According to GGA-PBEsol, YInZn2Si2N6 (space group #1) has an energy of formation of -0.87 eV per atom.

According to PBE+D3(BJ), SnMoSe4 (space group #187) has a density of states within about 0.4 eV of the Fermi level of 0.295 states/eV per atom.

According to vdW-DF-C09, neutral interstitial H (H_i) in Sr2InAl7 (space group #5) (30-atom cell, from the pure elements) (remark: doubtful: it includes the strain energy of another functional's geometry) has a defect formation energy of 0.20 eV.

According to PBE+D3, the (110) surface plane of CsCl-type LiAg (17.6 Å film) (remark: doubtful) has a density of states within about 0.2 eV of the Fermi level of 0.327 states/eV per atom.

According to MACE-MPA-0 (machine-learned potential), Cd4HgS5 (space group R3m) (remark: without LO-TO splitting) has a top optical phonon of 273 cm⁻¹.

According to r²SCAN, the (001) surface plane of CoCu (space group #10) (12.1 Å film) has a net moment of 0.90 μB per atom.

At the GGA-PBE level, a neutral Ga vacancy (VGa) in InGaMgO4 (space group #160) (28-atom cell, from the pure elements) shows a defect formation energy of 8.56 eV.

At the MACE-MPA-0 (machine-learned potential) level, RhCo2Ni2 (space group #71) shows an energy of formation of 0.04 eV per atom.

According to GGA-PBE, Pb3Si2GeC6 (space group P31m) has a mean electron mass of 0.10 electron masses.

According to HSE, GeSi3O8 (space group P2/m) has a theoretical widest gap near the Fermi level of 5.938 eV and a theoretical gap between filled and empty levels of 5.938 eV.

According to GGA-PBE, the (11-20) surface of wurtzite CdS (space group P63mc) (10.5 Å film) has an electron affinity of 4.35 eV. Measurements on CdS (P63mc) find an electron affinity of 4.8 eV (single crystal, photoemission).

At the GGA-PBE level, In3Al2As4Sb (space group #8) shows a mean electron mass of 0.03 electron masses.